{"formula": "B2 RhAl", "case": "at 12 GPa", "xc": "PET-OMAD-S (machine-learned potential)", "remark": "without LO-TO splitting", "top zone-centre optical mode [cm^-1]": 319}
{"formula": "MnSb2F12", "sg": "P-1, triclinic", "xc": "r2SCAN+rVV10", "formation energy per atom [eV atom⁻¹]": -2.63}
{"formula": "Ca2N", "sg": "R-3m, rhombohedral", "xc": "LDA", "formation energy per atom [eV atom⁻¹]": -1.22}
{"formula": "GaN", "case": "biaxial ε∥ = +1.5%, (0001) plane", "xc": "MACE-MPA-0 (machine-learned potential)", "strain energy per atom [meV atom⁻¹]": 6.310, "mean biaxial stress (tension positive) [GPa]": 5.634}
{"formula": "corundum-type Ga2O3", "case": "+2% [0001] uniaxial strain", "experimental value": "unstrained Ga2O3 (α (corundum), R-3c): smallest direct gap 5.3 eV", "xc": "HSE06@PBE", "computed smallest direct gap [eV]": 4.445}
{"formula": "cubic CsPbBr3", "sg": "Pm-3m, cubic", "xc": "GLLB-SC", "computed smallest direct gap [eV]": 3.167}
{"formula": "In5PdSn2", "sg": "Pmm2, orthorhombic", "xc": "AM05", "computed band gap [eV]": 0.00}
{"formula": "GaAl2N3", "sg": "Cm, monoclinic", "case": "biaxial ε∥ = +1.5%, (010) plane", "experimental value": "GaAl2N3 (alloy, P63mc): band gap 4.87 eV (film, optical transmittance and reflectance)", "xc": "HSE06@PBE", "computed band gap [eV]": 4.48}
{"formula": "HfNbN2", "sg": "P-6m2, hexagonal", "xc": "PBE", "C13 [GPa]": 99.14, "C33 [GPa]": 709.9, "C44 [GPa]": 131.9, "νH": 0.240, "longitudinal wave velocity of the polycrystalline aggregate [km s⁻¹]": 6.779, "transverse elastic wave velocity in the polycrystal [km s⁻¹]": 3.963}
{"formula": "ZnO", "sg": "P6_3/mmc, hexagonal", "experimental value": "ZnO (P63mc): volume 11.80 Å³/atom (diffraction)", "xc": "LDA", "average volume per atom [Å^3/atom]": 13.0}
{"formula": "rock-salt YP", "sg": "Fm-3m", "experimental value": "density 4.32 g/cm³ (X-ray), a = 5.661 Å (NaCl type)", "xc": "PBE", "density [g/cm³]": 4.378, "⟨dNN⟩ [Å]": 2.833, "a-axis length [Å]": 5.666, "avg. NN distance at the P site (6 neighbors) [Å]": 2.833}
{"formula": "ordered Ge1.5Si1.5N4", "sg": "P-6, hexagonal", "xc": "HSE06@PBE", "computed smallest direct gap [eV]": 4.607}
{"formula": "NiAg2Zn", "sg": "P4/mmm", "xc": "revPBE", "remark": "without LO-TO splitting", "top zone-centre optical mode [cm^-1]": 212}
{"formula": "Sr6N2BiP", "sg": "Fm-3m, cubic", "xc": "r2SCAN", "incompressibility [GPa]": 51}
{"formula": "Ag2CuIn", "sg": "P3m1, trigonal", "xc": "MACE-MPA-0 (machine-learned potential)", "C44 [GPa]": 28.35, "νH": 0.380, "longitudinal wave velocity of the polycrystalline aggregate [km s⁻¹]": 3.328, "transverse elastic wave velocity in the polycrystal [km s⁻¹]": 1.465, "Debye temperature ΘD from the average sound velocity [K]": 187.0}
{"formula": "TiNbN2", "sg": "P-6m2, hexagonal", "case": "+1% [0001] uniaxial strain", "xc": "PBEsol", "density of electronic states g(E) within roughly 0.2 eV on either side of the Fermi level [states/eV per atom]": 0.442, "Fermi-surface average of vF [10⁵ m/s]": 3.742, "strain energy per atom [meV atom⁻¹]": 1.761, "stress along the uniaxial loading direction (positive for tension) [GPa]": 5.894}